DFT results

Q: What does rev-vdW-DF2 give for zirconium trisulfide in P2₁/m, No. 11 (-3.6% biaxial strain in the (001) plane)?
A: The calculated smallest direct gap is 0.614 eV.
In the lab, unstrained ZrS3 (ZrSe3 type, P21/m) shows a smallest direct gap of 2.57 eV (single crystal, E perpendicular to b, optical absorption).

Q: What does DFT (r2SCAN) give for Au₂Ga₂Se₃Te in C2, No. 5?
A: The hole mass (harmonic mean over directions) is 0.151 m_e.

Q: What does r²SCAN+D3(BJ) give for 1T-HfTe2 in P-3m1 (at 0.5 GPa)?
A: The volume is 30.2 Å³ per atom.

Q: What does hybrid DFT (HSE06) give for Heusler ZrPd₂Al in Fm3̄m, No. 225 (+2% biaxial strain in the (001) plane)?
A: The calculated band gap is 0.00 eV.
When unstrained ZrPd2Al (Heusler, Fm-3m) is measured, the band gap is 0 eV (a metal, no gap).

Task: estimate the r²SCAN+D3(BJ) result for ZrSn₂S₄Se₂ in Cm, No. 8 (+1.5% biaxial strain in the (010) plane).
Answer: volume 25.0 Å³ per atom

Task: estimate the hybrid DFT (HSE06) result for Ru₃Al₅ in P2/m, No. 10.
Answer: calculated band gap 0.00 eV

Q: What does DFT (r2SCAN) give for Mg₄Cd₃O₇ in I4/mmm, No. 139?
A: The hole mass (harmonic mean over directions) is 0.727 m_e.

Q: What does SevenNet-l3i5 (machine-learned potential) give for Pt₂Ge in P6₃/mmc, No. 194 (remark: doubtful: it relaxed to a cell whose proportions differ from the given one's by over 8%)?
A: The lowest optical phonon at the zone centre (negative if imaginary) is -65.99 cm⁻¹.

Q: What does DFT (PBEsol) give for ZrZn₃ in Pm3̄m, No. 221?
A: The density of states within about 0.2 eV of the Fermi level is 0.648 states/eV per atom, the mean Fermi velocity is 4.340 10⁵ m/s, the shear modulus (Hill average) is 51.76 GPa, the Young's modulus (Hill average) is 134.1 GPa, the elastic constant C11 is 145.7 GPa and the elastic constant C12 is 90.81 GPa.

Q: What does TASK give for GaAl₂B₂N₅ in Imm2, No. 44 (remark: doubtful)?
A: The hole mass (harmonic mean over directions) is 0.667 m_e.

Q: What does vdW-DF3-opt1 give for HfSn₂O₆ in P3̄1m, No. 162?
A: The volume is 12.2 Å³ per atom.

Task: estimate the RPA@r²SCAN result for gold(III) phosphate in I4̄, No. 82.
Answer: formation energy -1.28 eV per atom

Task: estimate the hybrid DFT (HSE06) result for ordered Mg₀.₇₅Zn₀.₂₅Se in P4̄3m, No. 215.
Answer: calculated smallest direct gap 3.225 eV

Q: What does DFT (r2SCAN) give for ZrTiO4 in I41md (remark: without LO-TO splitting)?
A: The highest zone-center phonon frequency is 799 cm⁻¹.
Experimentally, ZrTiO4 (zirconium titanate, Zr/Ti disordered, Pbcn) has a highest zone-centre phonon of 790 cm⁻¹ (powder, Raman spectroscopy).

Task: estimate the DFT (r2SCAN) result for barium disulfide in I4/mcm, No. 140 (+1.5% biaxial strain in the (001) plane, other dimensions held).
Answer: calculated band gap 1.83 eV
Experiment gives BaS2 (C2/c) a band gap of 2.72 eV (nanostructure, diffuse reflectance).

Task: estimate the DFT (PBEsol) result for PbGe2 in I41/amd.
Answer: volume 28.5 Å³ per atom

Task: estimate the HISS+SOC result for Cu₂MgSiSe₂Te₂ in C2, No. 5.
Answer: calculated smallest direct gap 2.208 eV and hole mass (harmonic mean over directions) 0.352 m_e

Q: What does PET-OMat-S (machine-learned potential) give for Cd₄Zn₂SSe₅ in P3m1, No. 156?
A: The lowest optical phonon at the zone centre (negative if imaginary) is 24.10 cm⁻¹, the mean lattice thermal conductivity at 300 K is 3.992 W/(m K), the lattice thermal conductivity across the c axis at 300 K is 4.141 W/(m K), the lattice thermal conductivity along the c axis at 300 K is 3.695 W/(m K) and the mean lattice thermal conductivity at 300 K with a single isotope of each element is 4.085 W/(m K).

Q: What does hybrid DFT (HSE06) give for Ga3AlN3As in Cm?
A: The calculated band gap is 0.00 eV.

Task: estimate the DFT (PBEsol) result for In5P4As in Imm2.
Answer: bulk modulus 64 GPa

Q: What does optB88-vdW give for Ba4SiGeO8 in Pmn21 (at 4 GPa)?
A: The calculated band gap is 4.75 eV.

Task: estimate the HSEsol result for RbScO₂ in I4̄2d, No. 122 (on the lattice of RbAlO2).
Answer: calculated smallest direct gap 5.905 eV

Task: estimate the SOGGA result for CaHN in Ama2.
Answer: highest zone-centre vibration of the computed cell 3111 cm⁻¹

Task: estimate the PET-MAD-S 1.6 (machine-learned potential) result for GaAlPSb in Pmm2, No. 25 (+1% biaxial strain in the (010) plane).
Answer: volume 24.8 Å³ per atom